Measurements on Li3Sb (Fm-3m) find a smallest direct gap of 3.1 eV (film, optical). beta-Li3Sb (at the lattice parameters of Li3Bi) was studied in DFT-PBEsol, where its calculated Eg (direct) equals 2.026 eV.